DFT results

CuPd6Pt (P4/mmm) / PET-OMat-S (machine-learned potential) / volume per atom 14.9 Å³/atom
SSb2Se2 (P-3m1) / r2SCAN+D3(BJ) / volume per atom 26.4 Å³/atom
GeMgNSr2 (P21/m) / PBEsol / volume per atom 23.2 Å³/atom
WFeNi6 (P4/mmm) / PBEsol / volume per atom 11.1 Å³/atom
FePt2Zn (P4/mmm), +2.4% biaxial strain in the (001) plane / PBEsol / volume per atom 14.0 Å³/atom
Hf3Nb3Pt2 (Pmm2), -3% uniaxial strain along [010] / r2SCAN+SOC / volume per atom 17.9 Å³/atom
PbS3Se2Zn4 (C2/m) / PET-OMAD-S (machine-learned potential) / volume per atom 19.1 Å³/atom
BeHg3S3Te (Amm2) / r²SCAN / volume per atom 25.0 Å³/atom
GaPu (I4/mmm) / LDA (remark: doubtful: it relaxed to a cell whose proportions differ from the given one's by over 8%) / volume per atom 18.6 Å³/atom
Cd3HgSe2Te2 (R3m) / HSE06 / volume per atom 32.2 Å³/atom
CoH6K2Mg (P-3m1), at 10 GPa / r²SCAN / volume per atom 10.6 Å³/atom
Ba6IrO (P-31m) / r²SCAN / volume per atom 48.3 Å³/atom
C10H16N2O3S4 (C2/c) / HSE06+D3(BJ) / volume per atom 10.4 Å³/atom; vs expt.: volume 11.05 Å³/atom (300 K, diffraction)
Ba2MgS4Sr (P2/m) / PBEsol / volume per atom 26.7 Å³/atom
AgCu7 (Fm-3m) / PBEsol / volume per atom 12.1 Å³/atom
Ba3OS4Si (R3m), at 1.5 GPa / PBEsol+SOC / volume per atom 26.1 Å³/atom